Calculated properties

* HfZr2TiO8 in Cm: PW91 average electron effective mass 1.04 mₑ
* monoclinic Li2MnO3, uniaxial strain ∥ [100]: -1.5%: MACE-MPA-0 (machine-learned potential) (remark: not the ground state) strain energy 1.488 meV/atom, uniaxial stress (tension positive) -3.680 GPa
* ordered Ta0.25Nb0.75N in P3m1: MACE-MPA-0 (machine-learned potential) (remark: without LO-TO splitting) ω_max(Γ) 521 cm⁻¹
* Co5NiRu in Cm: GGA-PBEsol density of electronic states g(E) within roughly 0.2 eV on either side of the Fermi level 1.460 states/eV per atom, near-E_F spin polarization -39.86 %, maximum site-projected spin moment 1.737 μB
* S4SnTi in Imma, uniaxial strain ∥ [001]: +0.5%: PET-MAD-S 1.6 (machine-learned potential) volume per atom 21.9 Å³ per atom
* GeSb2Se2Te2 in Imm2: GGA-PBE theoretical E_g 0.00 eV
* hexagonal zinc sulfide, biaxially strained by +2% in the (0001) plane: Stillinger-Weber (force field) volume per atom 20.1 Å³ per atom; vs measured: unstrained ZnS (P63mc): volume 19.81 Å³/atom (diffraction)
* HfMoN2 in P-3m1: r2SCAN meta-GGA (remark: doubtful) ⟨v_F⟩ 3.637 10⁵ m/s
* niobium nitride (NbN) in Fm-3m: GGA-PBE volume per atom 10.8 Å³ per atom; vs measured: volume 10.50 Å³/atom (diffraction)
* 2H-WSe2 in P63/mmc, at 4 GPa: GW (G0W0 from LDA) (remark: doubtful) theoretical E_g 1.09 eV; vs measured: WSe2 (P63/mmc) at ambient pressure: band gap 1.2 eV (indirect)
* ordered HfS1.5Se0.5 in P3m1: rev-vdW-DF2 volume per atom 23.0 Å³ per atom
* Cu3Rh in Cmmm, biaxially strained by +0.75% in the (001) plane: GGA-PBEsol longest center-to-vertex distance in the Rh coordination polyhedron 2.623 Å, ε_⊥ (normal to the (001) plane) -0.691 %
* tungsten disulfide (WS2), two-dimensional crystal: r2SCAN meta-GGA VBM depth below vacuum 5.91 eV
* IrSi2Ta in Pmn2_1, biaxially strained by +3% in the (001) plane: GGA-PBEsol density of electronic states g(E) within roughly 0.2 eV on either side of the Fermi level 0.454 states/eV per atom
* zinc-blende GaAs in F-43m: GGA-PBEsol theoretical density 5.295 g/cm³, average nearest-neighbor distance ⟨d_NN⟩ 2.451 Å, a-axis lattice constant 5.661 Å, As-site bond length averaged over the 4 nearest neighbours 2.451 Å; vs measured: density 5.31 g/cm³ (cubic, 298 K), a = 5.65 Å (zincblende, 298 K)
* Be2H6Mg in C222: PET-MAD-S 1.6 (machine-learned potential) ΔE_f -0.05 eV/atom
* tetragonal diplatinum silicide, under an applied pressure of 5 GPa: GGA-PBE volume per atom 15.4 Å³ per atom; vs measured: Pt2Si (I4/mmm) at ambient pressure: volume 15.49 Å³/atom (diffraction)
* InGa2Sb3 in P63mc: PET-OMat-S (machine-learned potential) lowest zone-center optical phonon frequency (negative if imaginary) 23.51 cm⁻¹
* potassium cobalt fluoride (KCoF3) in P4/mmm, uniaxial strain ∥ [110]: +0.8%: GGA-PBEsol (remark: doubtful) density of electronic states g(E) within roughly 0.4 eV on either side of the Fermi level 0.660 states/eV per atom
* orthorhombic nickel germanide, +3% equibiaxial strain in (001), other strain components zero: PET-MAD-S 1.6 (machine-learned potential) strain energy 22.59 meV/atom, average in-plane stress (tensile positive) 8.474 GPa
* MoNTi in I4_1md, uniaxial strain ∥ [100]: +2.4%: revPBE density of electronic states g(E) within roughly 0.2 eV on either side of the Fermi level 0.789 states/eV per atom
* Pb5Si2Sn in Cm: GGA-PBE volume per atom 36.0 Å³ per atom
* F4MnNi in Cmmm, biaxially strained by +2% in the (001) plane: PET-OMat-S (machine-learned potential) volume per atom 12.9 Å³ per atom
* Al2AsGaSb2 in Imm2: GW (G0W0 from PBE) theoretical minimum vertical band gap 1.303 eV